{"compound": "ScInN2", "space_group": "R3m, no. 160", "method": "PET-OMat-S (machine-learned potential)", "shear modulus (Hill average) [GPa]": 47.63, "Young's modulus (Hill average) [GPa]": 127.0, "elastic constant C11 [GPa]": 212.6, "elastic constant C12 [GPa]": 97.25, "elastic constant C13 [GPa]": 77.92, "elastic constant C33 [GPa]": 213.3}
{"compound": "TiRhCu2Al8", "space_group": "P422", "method": "SevenNet-0 (machine-learned potential)", "remark": "doubtful: it relaxed to a cell whose proportions differ from the given one's by over 8%", "shear modulus (Hill average) [GPa]": 10.86, "Young's modulus (Hill average) [GPa]": 31.46, "elastic constant C11 [GPa]": 130.7, "elastic constant C12 [GPa]": 120.6, "elastic constant C13 [GPa]": 93.34, "elastic constant C33 [GPa]": 96.77}
{"compound": "AlHf6C7", "space_group": "R-3m, no. 166", "method": "SevenNet-0 (machine-learned potential)", "shear modulus (Hill average) [GPa]": 136.7, "Young's modulus (Hill average) [GPa]": 345.3, "elastic constant C11 [GPa]": 437.7, "elastic constant C12 [GPa]": 157.4, "elastic constant C13 [GPa]": 153.2, "elastic constant C33 [GPa]": 388.9}
{"compound": "Al2PAs", "space_group": "P3m1, no. 156", "method": "GFN1-xTB (tight binding)", "shear modulus (Hill average) [GPa]": 32.97, "Young's modulus (Hill average) [GPa]": 85.22, "elastic constant C11 [GPa]": 116.7, "elastic constant C12 [GPa]": 51.74, "elastic constant C13 [GPa]": 35.47, "elastic constant C33 [GPa]": 137.2}
{"compound": "GaSb", "space_group": "P63mc", "system": "on the lattice of InSb", "method": "PET-OMat-S (machine-learned potential)", "shear modulus (Hill average) [GPa]": 21.32, "Young's modulus (Hill average) [GPa]": 45.06, "elastic constant C11 [GPa]": 47.03, "elastic constant C12 [GPa]": 4.25, "elastic constant C13 [GPa]": -0.25, "elastic constant C33 [GPa]": 50.94, "measured": "unstrained GaSb (F-43m): shear modulus 34 GPa (polycrystal, 298 K); unstrained GaSb (sphalerite, F-43m): Young's modulus 76 GPa"}
{"compound": "In3BP2As2", "space_group": "Cm, no. 8", "method": "PET-MAD-S 1.6 (machine-learned potential)", "shear modulus (Hill average) [GPa]": 27.80, "Young's modulus (Hill average) [GPa]": 73.61, "Poisson's ratio (Hill average)": 0.324, "Vickers hardness (empirical estimate) [GPa]": 4.198, "longitudinal speed of sound in a polycrystal [km/s]": 4.545, "transverse speed of sound in a polycrystal [km/s]": 2.320}
{"compound": "In5PAs4", "space_group": "I-4, no. 82", "method": "DFT (PBEsol)", "remark": "doubtful", "shear modulus (Hill average) [GPa]": 24.44, "Young's modulus (Hill average) [GPa]": 64.26, "elastic constant C11 [GPa]": 85.07, "elastic constant C12 [GPa]": 41.32, "elastic constant C13 [GPa]": 46.85, "elastic constant C33 [GPa]": 79.72}
{"compound": "CdHgBr2I2", "space_group": "P-4m2", "method": "PBE+D3(BJ)", "shear modulus (Hill average) [GPa]": 4.95, "Young's modulus (Hill average) [GPa]": 13.33, "elastic constant C11 [GPa]": 31.54, "elastic constant C12 [GPa]": 5.21, "elastic constant C13 [GPa]": 11.56}
{"compound": "Sn6CuNi5", "space_group": "P-3m1, no. 164", "method": "PET-OMat-S (machine-learned potential)", "shear modulus (Hill average) [GPa]": 38.12, "Young's modulus (Hill average) [GPa]": 102.1, "elastic constant C11 [GPa]": 141.8, "elastic constant C12 [GPa]": 98.17, "elastic constant C13 [GPa]": 76.78, "elastic constant C33 [GPa]": 168.3}
{"compound": "Nb2YLaO8", "space_group": "C2, no. 5", "method": "MACE-MPA-0+D3(BJ) (machine-learned potential)", "shear modulus (Hill average) [GPa]": 54.75, "Young's modulus (Hill average) [GPa]": 144.0}
{"compound": "Sn2GeSiO8", "space_group": "I-4, no. 82", "method": "MACE-MPA-0 (machine-learned potential)", "shear modulus (Hill average) [GPa]": 48.83, "Young's modulus (Hill average) [GPa]": 135.0, "elastic constant C11 [GPa]": 358.8, "elastic constant C12 [GPa]": 202.7, "elastic constant C13 [GPa]": 131.9, "elastic constant C33 [GPa]": 196.9}
{"compound": "GaSc7N8", "space_group": "C2/m, no. 12", "method": "PET-OMat-S (machine-learned potential)", "shear modulus (Hill average) [GPa]": 133.4, "Young's modulus (Hill average) [GPa]": 325.6}
{"compound": "Zn2CuMgO4", "space_group": "P-42m, no. 111", "method": "SevenNet-0 (machine-learned potential)", "shear modulus (Hill average) [GPa]": 27.47, "Young's modulus (Hill average) [GPa]": 76.89, "elastic constant C11 [GPa]": 138.6, "elastic constant C12 [GPa]": 118.9, "elastic constant C13 [GPa]": 120.7, "elastic constant C33 [GPa]": 150.9}
{"compound": "MoW2S5Se", "space_group": "Cm, no. 8", "method": "PET-MAD-S 1.6+D3(BJ) (machine-learned potential)", "shear modulus (Hill average) [GPa]": 39.64, "Young's modulus (Hill average) [GPa]": 97.55, "Poisson's ratio (Hill average)": 0.231}
{"compound": "zinc blende silicon carbide", "method": "GFN1-xTB (tight binding)", "shear modulus (Hill average) [GPa]": 137.3, "Young's modulus (Hill average) [GPa]": 336.7, "energy relative to the P63mc structure [meV/atom]": -21.27, "Poisson's ratio (Hill average)": 0.226, "Vickers hardness (empirical estimate) [GPa]": 20.74, "measured": "shear modulus 192 GPa (zinc blende (3C, beta), quoted earlier experiment), Young's modulus 410 GPa (β, whisker), Poisson's ratio 0.14 (3C (β)), microindentation hardness 25.5 GPa (β)"}
{"compound": "MnCdTe2", "space_group": "R3m, no. 160", "method": "SevenNet-l3i5 (machine-learned potential)", "remark": "not the ground state", "shear modulus (Hill average) [GPa]": 11.16, "Young's modulus (Hill average) [GPa]": 30.49, "elastic constant C11 [GPa]": 54.03, "elastic constant C12 [GPa]": 30.66, "elastic constant C13 [GPa]": 27.92, "elastic constant C33 [GPa]": 60.77}
{"compound": "SnSi3C2Ge2", "space_group": "Pmm2, no. 25", "method": "PET-OMAD-S (machine-learned potential)", "remark": "doubtful: it relaxed to a cell whose proportions differ from the given one's by over 8%", "shear modulus (Hill average) [GPa]": 38.34, "Young's modulus (Hill average) [GPa]": 102.8}
{"compound": "Zn3CdSSe3", "space_group": "R3m, no. 160", "method": "SevenNet-l3i5 (machine-learned potential)", "shear modulus (Hill average) [GPa]": 18.99, "Young's modulus (Hill average) [GPa]": 51.19, "elastic constant C11 [GPa]": 86.31, "elastic constant C12 [GPa]": 42.84, "elastic constant C13 [GPa]": 38.76, "elastic constant C33 [GPa]": 90.57}
{"compound": "TaLaPb2O6", "space_group": "C2/m, no. 12", "method": "MACE-MPA-0+D3(BJ) (machine-learned potential)", "shear modulus (Hill average) [GPa]": 37.37, "Young's modulus (Hill average) [GPa]": 101.8, "Poisson's ratio (Hill average)": 0.362, "longitudinal speed of sound in a polycrystal [km/s]": 4.405, "transverse speed of sound in a polycrystal [km/s]": 2.049, "elastic Debye temperature [K]": 275.6}
{"compound": "Zn4S2SeTe", "space_group": "R3m, no. 160", "method": "Stillinger-Weber (force field)", "shear modulus (Hill average) [GPa]": 36.08, "Young's modulus (Hill average) [GPa]": 96.43, "elastic constant C11 [GPa]": 170.1, "elastic constant C12 [GPa]": 82.81, "elastic constant C13 [GPa]": 64.42, "elastic constant C33 [GPa]": 132.0}
{"compound": "K2Ca2AsBi", "space_group": "P4mm, no. 99", "system": "on the lattice of K2Ca2AsSb", "method": "DFT-LDA", "shear modulus (Hill average) [GPa]": 11.03, "Young's modulus (Hill average) [GPa]": 28.67, "elastic constant C11 [GPa]": 46.40, "elastic constant C12 [GPa]": 5.28, "elastic constant C13 [GPa]": 17.97}
{"compound": "TiN (titanium nitride)", "method": "GFN1-xTB (tight binding)", "shear modulus (Hill average) [GPa]": 102.7, "Young's modulus (Hill average) [GPa]": 269.0, "elastic constant C11 [GPa]": 372.9, "elastic constant C12 [GPa]": 167.1, "elastic constant C44 [GPa]": 102.5, "Poisson's ratio (Hill average)": 0.310, "measured": "shear modulus 176.2 GPa, Young's modulus 350 GPa, C11 625 GPa (cubic), C12 165 GPa (cubic), C44 163 GPa (cubic), Poisson's ratio 0.19 (cubic)"}
{"compound": "TiSiO4 (titanium orthosilicate)", "space_group": "F-43m, no. 216", "method": "DFT (PBE)", "shear modulus (Hill average) [GPa]": 25.85, "Young's modulus (Hill average) [GPa]": 71.97, "elastic constant C11 [GPa]": 133.8, "elastic constant C12 [GPa]": 99.76, "elastic constant C44 [GPa]": 34.24}
{"compound": "cubic perovskite cesium strontium fluoride", "method": "PET-MAD-S 1.6 (machine-learned potential)", "shear modulus (Hill average) [GPa]": 21.92, "Young's modulus (Hill average) [GPa]": 56.35, "elastic constant C11 [GPa]": 99.31, "elastic constant C12 [GPa]": 16.06, "elastic constant C44 [GPa]": 13.84, "Poisson's ratio (Hill average)": 0.286}
{"compound": "B2NP", "space_group": "P-6m2, no. 187", "method": "rev-vdW-DF2", "shear modulus (Hill average) [GPa]": 43.59, "Young's modulus (Hill average) [GPa]": 112.7, "elastic constant C11 [GPa]": 438.2, "elastic constant C12 [GPa]": 229.3, "elastic constant C13 [GPa]": -0.06, "elastic constant C33 [GPa]": 32.32}
{"compound": "W2Zr2S3Se5", "space_group": "P3m1", "method": "GFN1-xTB (tight binding)", "remark": "doubtful: it relaxed to a cell whose proportions differ from the given one's by over 8%", "shear modulus (Hill average) [GPa]": 22.69, "Young's modulus (Hill average) [GPa]": 59.56, "elastic constant C11 [GPa]": 134.2, "elastic constant C12 [GPa]": 48.47, "elastic constant C13 [GPa]": 16.16}
{"compound": "CuGaO2", "space_group": "R3m", "method": "SevenNet-l3i5 (machine-learned potential)", "shear modulus (Hill average) [GPa]": 18.59, "Young's modulus (Hill average) [GPa]": 52.53, "elastic constant C11 [GPa]": 132.8, "elastic constant C12 [GPa]": 85.29, "elastic constant C13 [GPa]": 86.11, "elastic constant C33 [GPa]": 127.7}
{"compound": "Sc2Sb2SeTe5", "space_group": "Cm, no. 8", "method": "PET-OMAD-S (machine-learned potential)", "shear modulus (Hill average) [GPa]": 16.44, "Young's modulus (Hill average) [GPa]": 40.23}
{"compound": "Au2PtNi", "space_group": "P-6m2, no. 187", "method": "MACE-MPA-0 (machine-learned potential)", "shear modulus (Hill average) [GPa]": 42.46, "Young's modulus (Hill average) [GPa]": 117.7, "elastic constant C11 [GPa]": 257.8, "elastic constant C12 [GPa]": 161.2, "elastic constant C13 [GPa]": 118.7, "elastic constant C33 [GPa]": 246.0}
{"compound": "Bi3Na", "space_group": "Pm-3m, no. 221", "method": "MACE-MPA-0 (machine-learned potential)", "shear modulus (Hill average) [GPa]": 12.68, "Young's modulus (Hill average) [GPa]": 34.55, "elastic constant C11 [GPa]": 54.02, "elastic constant C12 [GPa]": 35.60, "elastic constant C44 [GPa]": 15.71, "Poisson's ratio (Hill average)": 0.362}
{"compound": "Al2NP", "space_group": "R3m, no. 160", "method": "BLYP", "shear modulus (Hill average) [GPa]": 56.79, "Young's modulus (Hill average) [GPa]": 142.8, "elastic constant C11 [GPa]": 166.2, "elastic constant C12 [GPa]": 63.07, "elastic constant C13 [GPa]": 45.10, "elastic constant C33 [GPa]": 251.6}
{"compound": "ZnPdPt3Co3", "space_group": "P4mm, no. 99", "method": "MACE-MPA-0 (machine-learned potential)", "shear modulus (Hill average) [GPa]": 91.18, "Young's modulus (Hill average) [GPa]": 239.3, "elastic constant C11 [GPa]": 362.7, "elastic constant C12 [GPa]": 103.3, "elastic constant C13 [GPa]": 176.3, "elastic constant C33 [GPa]": 277.1}